Calculated properties

ZnV$_{2}$Se$_{4}$ (Fd$\bar{3}$m, cubic)
functional: DFT (PBE)
ΔE$_{f}$: -0.65 eV atom⁻¹

Ni (Fm$\bar{3}$m, cubic)
functional: r2SCAN meta-GGA
net magnetic moment μ: 0.77 μB per atom
experimental value: saturation moment per atom 0.604 μB (fcc, 0 K)

PbHgS$_{2}$ (R$\bar{3}$m, rhombohedral)
functional: DFT (PBE)
calculated E$_{gap}$: 0.00 eV

Sr$_{2}$HfPbO$_{6}$ (Fm$\bar{3}$m, cubic)
functional: SevenNet-0 (machine-learned potential)
remark: without LO-TO splitting
highest-frequency Γ mode without LO–TO splitting: 788 1/cm

MnCo$_{2}$Pd (P4mm, tetragonal), +3% uniaxial strain along [110]
functional: DFT (PBE)
lattice parameter a: 2.788 Å
unit-cell edge length c: 6.695 Å
ρ$_{calc}$: 8.912 g/cm3
average distance from each atom to its closest neighbor: 2.489 Å
shortest center-to-vertex distance in the Pd coordination polyhedron: 2.663 Å
longest center-to-vertex distance in the Pd coordination polyhedron: 2.788 Å

ScInAlGaO$_{6}$ (R3, rhombohedral), -0.75% biaxial strain in the (0001) plane
functional: DFT (PBEsol)
lattice parameter a: 5.085 Å
unit-cell edge length c: 14.02 Å
ρ$_{calc}$: 5.595 g/cm3
average distance from each atom to its closest neighbor: 1.945 Å
shortest center-to-vertex distance in the Ga coordination polyhedron: 1.948 Å
longest center-to-vertex distance in the Ga coordination polyhedron: 2.064 Å

Li$_{4}$MgGeO$_{4}$ (C2/m, monoclinic)
functional: DFT (PBEsol)
lattice parameter a: 11.35 Å
cell parameter along the b axis: 3.023 Å
unit-cell edge length c: 5.601 Å
ρ$_{calc}$: 3.372 g/cm3
average distance from each atom to its closest neighbor: 1.970 Å
β (conventional cell): 104.7 degrees

Zn$_{5}$SSe$_{2}$Te$_{2}$ (R3m, rhombohedral)
functional: Stillinger-Weber (force field)
arithmetic mean of the Voigt and Reuss shear moduli: 35.47 GPa
Young's modulus (Voigt–Reuss–Hill average): 93.69 GPa
C$_{11}$: 154.9 GPa
C$_{12}$: 72.68 GPa
C$_{13}$: 53.72 GPa
C$_{33}$: 123.1 GPa

CuGaS$_{2}$ (P3m1, trigonal), -1% biaxial strain in the (0001) plane
functional: PBE+D3
strain energy E$_{s}$: 1.791 meV per atom
direction-averaged in-plane stress σ$_{ip}$ (positive for tension): -1.500 GPa

α-Al, at 8 GPa
functional: SevenNet-l3i5 (machine-learned potential)
volume: 15.2 Å³/atom
experimental value: Al (Fm-3m) at ambient pressure: volume 16.41 Å³/atom (diffraction)

NaAg3I4 (P-43m), +1.5% biaxial strain in the (001) plane
functional: GFN1-xTB (tight binding)
electron effective mass: 0.27 m_0

Co4GaGe3 (R3), +1% biaxial strain in the (11-20) plane
functional: DFT (PBEsol)
calculated E$_{gap}$: 0.00 eV

B2 CoAl (Pm-3m)
functional: RPBE
volume: 11.9 Å³/atom

NaLaTi$_{2}$O$_{6}$ (I$\bar{4}$2m, tetragonal), +1.2% biaxial strain in the (100) plane
functional: DFT (PBEsol)
calculated direct gap E$_{g}$,dir: 1.973 eV

R-Nb2O5 (C2/m), +2% uniaxial strain along [100]
functional: DFT (PBEsol)
hole effective mass m$_{h}$* harmonically averaged over directions: 1.953 m_0
strain energy E$_{s}$: 3.206 meV per atom
σ$_{uniaxial}$ (tensile > 0): 3.803 GPa

NiAs-type CoAs
functional: WC
mean density of states in a window of roughly ±0.2 eV centred on E$_{F}$: 0.643 states/eV per atom
⟨v$_{F}$⟩: 4.786 10⁵ m/s

Hf$_{2}$GeSiO$_{8}$ (C2, monoclinic)
functional: DFT (PBEsol)
remark: doubtful
hole effective mass m$_{h}$* harmonically averaged over directions: 2.485 m_0

Cu$_{2}$ZnGeSe$_{4}$ (I$\bar{4}$, tetragonal), -3% uniaxial strain along [110]
functional: DFT (PBEsol)
unit-cell edge length c: 11.28 Å
ρ$_{calc}$: 5.678 g/cm3
average distance from each atom to its closest neighbor: 2.382 Å
shortest center-to-vertex distance in the Zn coordination polyhedron: 2.427 Å
longest center-to-vertex distance in the Zn coordination polyhedron: 2.435 Å
average Poisson strain: 0.935 %
experimental value: unstrained Cu2ZnGeSe4 (tetragonal stannite, I-42m): density 5.5 g/cm³ (observed); unstrained Cu2ZnGeSe4 (I-4): a = 5.607, c = 11.04 Å (powder XRD)

FePtPdNi (Pmmm, orthorhombic), +2.4% biaxial strain in the (100) plane
functional: DFT (PBE)
net magnetic moment μ: 1.18 μB per atom

Ge$_{2}$SiN$_{4}$ (I$\bar{4}$2d, tetragonal)
functional: DFT-LDA
electron effective mass: 0.33 m_0

Ba2SrTi3O9 (Pm)
functional: DFT (PBE)
volume: 13.1 Å³/atom

CuAu-ordered GaAlN$_{2}$, at 12 GPa
functional: HSE06@PBE
calculated direct gap E$_{g}$,dir: 4.667 eV

NiSi$_{2}$ (Fm$\bar{3}$m, cubic), at 3 GPa
functional: DFT (PBEsol)
calculated E$_{gap}$: 0.00 eV

beta-MgPd$_{3}$ (Pm$\bar{3}$m, cubic)
functional: PET-OMat-S (machine-learned potential)
polycrystalline longitudinal elastic wave velocity v$_{l}$: 4.277 km/s
polycrystalline transverse sound velocity: 1.823 km/s
θ$_{D}$ from the mean sound velocity: 245.5 K

Ni$_{4}$AgCuSn$_{2}$ (R$\bar{3}$m, rhombohedral)
functional: PW91
volume: 14.2 Å³/atom

Zn$_{2}$TeSe (P3m1, trigonal)
functional: GLLB-SC
electron effective mass: 0.11 m_0

Hg$_{2}$PbP$_{2}$ (P$\bar{4}$m2, tetragonal), at 6 GPa
functional: PBE+D3(BJ)
calculated E$_{gap}$: 0.00 eV

MoWS$_{4}$ (P$\bar{6}$m2, hexagonal)
functional: DFT (PBE)
calculated direct gap E$_{g}$,dir: 1.548 eV
experimental value: MoWS4 (alloy, P63/mmc): smallest direct gap 1.85 eV (photoluminescence)

MoPtS4 (P-6m2)
functional: r2SCAN meta-GGA
mean density of states in a window of roughly ±0.2 eV centred on E$_{F}$: 0.468 states/eV per atom

GdPtBi (F-43m)
functional: CHGNet 0.3.0 (machine-learned potential)
remark: without LO-TO splitting
highest-frequency Γ mode without LO–TO splitting: 87 1/cm
experimental value: highest zone-centre phonon 140 cm⁻¹ (single crystal, infrared reflectivity)

Ti$_{2}$Ru$_{4}$PtAl$_{3}$ (R3m, rhombohedral), -1.5% uniaxial strain along [0001]
functional: r2SCAN meta-GGA
calculated E$_{gap}$: 0.00 eV

SiSn (P6$_{3}$mc, hexagonal)
functional: DFT (PBE)
ΔE relative to Pm: -10.16 meV per atom